Calculations on the (11-20) surface of CdHgZnSe3 (P3m1) (8.6 Å film) with DFT-HSE06 yield an EA of 4.26 eV.

With DFT-PBEsol, we obtain for the (110) AlCo2Ta surface (P4/mmm, no. 123) (7.9 Å thick layer) a N(E) within ~0.2 eV of EF of 1.025 states/eV per atom.

With DFT-PBEsol, we obtain for a (110)-oriented slab of Fe (thickness ~11 Å, Pd replacing the outermost Fe atoms) (remark: doubtful) a N(E) within ~0.2 eV of EF of 1.381 states/eV per atom, a spin polarisation in the vicinity of the Fermi level of -10.83 % and a maximum local spin moment of 2.251 μ_B.

With PET-OMat-S (machine-learned potential), we obtain for Al2BGa3N6 (P3m1, no. 156) a C44 of 110.4 GPa, a highest Γ-point phonon frequency of the simulation cell of 816.4 cm⁻¹, a formation energy referenced to the P3m1 phases of AlB2N3 and AlGa2N3 of 53.42 meV atom⁻¹, a ν_VRH of 0.231, an empirically predicted hardness HV of 19.32 GPa and a longitudinal acoustic velocity (polycrystalline average) of 8.711 km/s.

Calculations on a neutral Ge vacancy in Si2CGe (P-4m2) (32-atom cell, from the pure elements) with PET-MAD-S 1.6 (machine-learned potential) yield a formation energy E_f of 0.19 eV.

With DFT (LDA), we obtain for a neutral O vacancy (site 1 of 2) in MgC4H4O4 (C2) (26-atom cell, from the pure elements) (remark: doubtful: it includes the strain energy of another functional's geometry) a formation energy E_f of 5.31 eV.

Calculations on GeNNaO (Pca2_1, no. 29) with DFT-PBEsol yield a V/N of 13.2 A^3/atom.

With RPBE, we obtain for a neutral Se vacancy in NaCuSe (P4/nmm) (24-atom cell) a calculated width of the largest electronic gap close to EF of 0.996 eV and a calculated occupied-unoccupied gap of 0.996 eV.

Calculations on orthorhombic SbZn with HSE06@PBE yield a calculated minimum direct energy gap of 0.797 eV.

Calculations on the (100) surface of orthorhombic MgGeN2 (Pna21) (8.3 Å film) with PBE+D3 yield an E_vac − E_VBM of 4.84 eV.

Calculations on ordered Na0.5Li1.5SbNbO6 (R3, no. 146) with DFT-PBE yield a formation enthalpy of -2.05 eV atom⁻¹.

With PET-OMat-S (machine-learned potential), we obtain for a Sn substitutional on Si (site 5 of 7) in CoMoNi3Si7 (R3m, no. 160) (1/21 substitution) an energy of substitution of 1.08 eV.

With DFT-PBEsol, we obtain for the (010) LiNb2O5 surface (Pmmn, no. 59) (12.1 Å thick layer) a N(E) within ~0.2 eV of EF of 0.219 states/eV per atom.

With rev-vdW-DF2, we obtain for a neutral Ge vacancy (site 2 of 2) in ordered Ge0.125Si0.875 (Pm, no. 6) (32 atoms per supercell) a calculated occupied-unoccupied gap of 0.000 eV.

With SevenNet-l3i5 (machine-learned potential), we obtain for GaInO3 (R3c, no. 161) a V/N of 11.5 A^3/atom. In the lab, GaInO3 (P63/mmc) shows a volume of 11.42 Å³/atom (diffraction).

With PBEsol+D3(BJ), we obtain for Br2Cd3Cl4 (P-1, no. 2) a calculated VBM–CBM gap of 2.85 eV.